DFT results

Compound & Symmetry & Functional & Remark & ΔEf [eV per atom] & lab value \\
\hline
NbCo3 & P63mc & r2SCAN+D4 & - & 0.0 & NbCo3 (phase not stated): formation enthalpy -0.153 eV/atom (298 K) \\
orthorhombic silicon monophosphide & - & PBEsol & - & -0.2 & formation enthalpy -62 kJ/mol (298 K, relative to white phosphorus) \\
cubic perovskite caesium calcium chloride & - & PBE0 & - & -2.5 & - \\
chromium germanium carbide MAX phase & P6₃/mmc & rev-vdW-DF2 & - & -0.1 & - \\
BrCuSe₃ & Pmna & r2SCAN+rVV10 & - & -0.2 & - \\
monazite-type lead(II) chromate & - & r2SCAN & - & -1.8 & formation enthalpy -225.2 kcal/mol (single crystal, 298 K) \\
AgCd2GaS4 & Pmn21 & rev-vdW-DF2 & - & -0.6 & - \\
A-type lanthanum sesquioxide & - & HSEsol & - & -3.6 & formation enthalpy -1793.7 kJ/mol (A-type, 298 K) \\
tetragonal strontium acetylide & I4/mmm & vdW-DF-cx & - & 0.0 & formation enthalpy -84 kJ/mol (tetragonal) \\
Cd2Re2O7 & Fd-3m & vdW-DF3-opt2 & - & -1.5 & - \\
InNaO₆Te₂ & Pbca & PBEsol & - & -1.4 & - \\
full-Heusler Pd₂SnTi & - & PBE+D3 & - & -0.6 & - \\
rock-salt YSb & Fm-3m & rev-vdW-DF2 & - & -1.2 & formation enthalpy -53 kcal/mol (NaCl type) \\
wolframite-type nickel tungsten oxide & - & r2SCAN0 & - & -2.2 & formation enthalpy -1130 kJ/mol, or -1.95 eV/atom (298 K, Kubaschewski's thermochemical tables) \\
CeRu₂Si₂ (cerium ruthenium silicide) & I4/mmm & BLYP & - & -0.8 & - \\
tetragonal thallium monosulfide & I4/mcm & rev-vdW-DF2 & - & -0.2 & formation enthalpy -52.72 kJ/mol (298 K) \\
uranium disilicide & I4₁/amd & PBE & - & -0.3 & formation enthalpy -128.1 kJ/mol (tellurium reaction calorimetry) \\
Mo₅Ge₃ (molybdenum germanide) & P6₃/mcm & vdW-DF2 & - & 0.2 & - \\
alabandite (manganous sulfide) & - & PBE+D3 & D3 may have made this false & -0.7 & formation enthalpy -205 kJ/mol (α (alabandite), 298.15 K) \\
cubic disodium molybdate & - & LDA & - & -2.3 & formation enthalpy -368 kcal/mol (298 K) \\
thallium tetrathiophosphate & Pnma & r2SCAN+rVV10, corrected for spin-orbit coupling & - & -0.5 & - \\
Ruddlesden-Popper Ba₃S₇Zr₂ & P4₂/mnm & PBEsol & - & -1.9 & - \\
dirhodium trisulfide & Pbcn & PBE & - & -0.5 & formation enthalpy -243 kJ/mol (orthorhombic, 298 K) \\
HgF2 & Fm-3m & HSE06 & - & -1.5 & formation enthalpy -405 kJ/mol (298 K) \\